Computed values

zirconium carbosulfide MAX phase by r2SCAN → lattice constant a 3.428 Å, lattice constant c 12.20 Å, density 6.061 g/cm³, mean distance to the nearest neighbour 2.418 Å, shortest distance between two atoms 2.327 Å; vs measured: a = 3.41, c = 12.148 Å (powder XRD), density = 6.2 g/cm³ (theoretical density from lattice parameters)